C6H8Ag5N3O11S2 (C2/m): calculated and measured properties

Volume: expt.: 11.37 Å³/atom (295 K, diffraction) | calculated: r²SCAN+rVV10 10.73 Å³/atom